First-principles data

SevenNet-0 (machine-learned potential) predicts that HfO₃Zn (space group R3c) has a compression modulus of 182 GPa. r2SCAN+D3(BJ) predicts that CdI2-type I₂Mg (ε_biax = +0.8% in the (0001) plane) has an atomic volume of 34.8 Å3/atom. In the lab, unstrained I2Mg (P-3m1) shows a volume of 34.18 Å³/atom (150 K, diffraction). DFT (PBEsol) gives beta-O₇Si₂Y₂ (space group C2/m) a heat of formation of -3.31 eV atom⁻¹. DFT-LDA predicts that AuCu₅Sn₂ (space group Amm2) (ε_biax = +0.5% in the (010) plane) has a mean density of states in a window of roughly ±0.2 eV centred on EF of 0.247 states/eV per atom. DFT (PBE) gives HfO₄Ti (space group Cmmm) an atomic volume of 11.7 Å3/atom. DFT (PBE) gives IrO₄Ti (space group Pmmm) a mean density of states in a window of roughly ±0.4 eV centred on EF of 0.266 states/eV per atom. DFT (PBEsol) gives RuSe₂ (space group Pnnm) (remark: doubtful) an average electronic part of the relative permittivity of 19.69 and a polarization-averaged long-wavelength refractive index of 4.437. DFT-LDA gives ScPb2NbO6 (space group Pmm2) (remark: doubtful: it includes the strain energy of another functional's geometry) a heat of formation of -2.62 eV atom⁻¹. DFT (PBE) predicts that LiV2O4 (space group P21/m) (-1.5% uniaxial strain along [001]) has a maximum first-shell O–neighbour separation r_max of 2.163 Å. LDA (VWN) predicts that Mg₁₄NaTa (space group P6̄m2) has a mean density of states in a window of roughly ±0.4 eV centred on EF of 0.530 states/eV per atom. DFT (PBEsol) gives Au2In3 (space group C2/m) (on the lattice of Cu2In3) a mean density of states in a window of roughly ±0.2 eV centred on EF of 0.330 states/eV per atom. DFT (PBEsol) predicts that Hg₆MgSSeTe₆Zn (space group R3m) (ε_biax = +0.75% in the (0001) plane) has an a of 8.987 Å, a c lattice constant of 21.80 Å, a ρ_calc of 7.090 g/cm^3, a mean nearest-neighbor separation of 2.644 Å, a shortest S–neighbor distance in the first coordination shell of 2.358 Å and a maximum first-shell S–neighbour separation r_max of 2.653 Å. DFT (PBEsol) predicts that O₄TiV (space group Pmn2₁) (+2.25% [001]/[100] shear strain) has a mean nearest-neighbor separation of 1.798 Å, a shortest O–neighbor distance in the first coordination shell of 1.708 Å and a maximum first-shell O–neighbour separation r_max of 1.950 Å. PBE+D3(BJ) predicts that In₄SSe₃ (space group P3m1) has an elastic stiffness c13 of 14.51 GPa, an elastic stiffness c33 of 36.79 GPa and an elastic stiffness c44 of 11.14 GPa. PET-MAD-S 1.6 (machine-learned potential) gives In₂PSb (space group P3m1) an arithmetic mean of the Voigt and Reuss shear moduli of 23.44 GPa, a Hill Young's modulus EH of 61.04 GPa, an elastic stiffness c11 of 82.81 GPa, an elastic stiffness c12 of 36.22 GPa, an elastic stiffness c13 of 30.45 GPa and an elastic stiffness c33 of 104.5 GPa. DFT (PBEsol) predicts that Si₆Ta₂Ti (space group C222) (uniaxial [100] strain of +0.8%) has an a of 4.766 Å, a b of 8.209 Å, a c lattice constant of 6.548 Å, a ρ_calc of 7.497 g/cm^3, a mean nearest-neighbor separation of 2.555 Å and a shortest Ta–neighbor distance in the first coordination shell of 2.603 Å.